Simulation summary

G0W0 with spin-orbit coupling gives zircon (ZrSiO4) a calculated band gap of 7.30 eV. Measurements on ZrSiO4 (I41/amd) find a band gap of 6.5 eV (body-centred tetragonal, approximate).
HSE06 predicts that calcium tin selenide (Ca3SnSe4) (#221) (remark: without spin-orbit coupling) has a calculated band gap of 0.32 eV.
HSE06 gives potassium lead phosphide (KPbP) (#186) a calculated band gap of 0.93 eV.
r²SCAN predicts that O3-NaRhO2 has a calculated band gap of 1.72 eV. In experiments on it, the band gap is 1.8 eV (298 K, UV-vis diffuse reflectance).
DD-r²SCANH with spin-orbit coupling predicts that silver cadmium indium selenide (AgCdInSe3) (#8) has a calculated band gap of 0.83 eV.
HSE06 gives KAgCO3 (Ibca) a calculated band gap of 3.81 eV.
r²SCAN+U gives sodium manganese vanadium oxide (NaMnVO4) (#62) a calculated band gap of 2.55 eV.
HSE06 gives germanium disulfide (GeS2) (#15) a calculated band gap of 2.84 eV. When GeS2 (phase not stated) is measured, the band gap is 3.4 eV.
HSE06 predicts that KMg4Al9Si9O36 (#1) has a calculated band gap of 5.82 eV.
r²SCANh predicts that Zn2HfO4 (C2/m) has a calculated band gap of 4.25 eV.
HSE06 gives Na3GaS3 (P21/c) a calculated band gap of 4.00 eV.
HSE06 gives potassium lead telluride (K2PbTe2) (#14) a calculated band gap of 1.69 eV.
HSE06 predicts that barium titanium oxide (Ba3TiO5) (#140) has a calculated band gap of 4.13 eV.
an optimally tuned hybrid with spin-orbit coupling predicts that strontium calcium oxide (SrCa2O3) (#164) has a calculated band gap of 5.99 eV.
B3LYP predicts that Cu8TiSi3S12 (#1) has a calculated band gap of 2.16 eV.
HSE06 predicts that antifluorite magnesium germanide (#225) has a calculated band gap of 0.50 eV. In the lab, Mg2Ge (Fm-3m) shows a band gap of 0.54 eV (polycrystal).
HSE06 predicts that BaMnAsF (#129) has a calculated band gap of 1.85 eV.
HSE06 gives TlAg16Al7B8O32 (#82) a calculated band gap of 1.70 eV.
PBEsol predicts that vanadium gallium carbide (V4GaC3) (#194) has a calculated band gap of 0.00 eV.
HSE06 with spin-orbit coupling predicts that Bi4GeTe7 (#164) has a calculated band gap of 0.00 eV. In the lab, it shows a band gap of 0.22 eV (0 K, intrinsic conductivity against temperature).
PBEsol gives scandium zirconium nitride (Sc2Zr3N4) (#164) a calculated band gap of 0.00 eV.
r²SCAN+rVV10 gives Bi2AsS2 (#12) a calculated band gap of 0.45 eV.
r²SCAN+rVV10 predicts that lanthanum gallium tantalum oxide (La6Ga11TaO28) (#5) has a calculated band gap of 4.25 eV.
HSE06 predicts that Hg3SeS2 (#9) has a calculated band gap of 0.15 eV.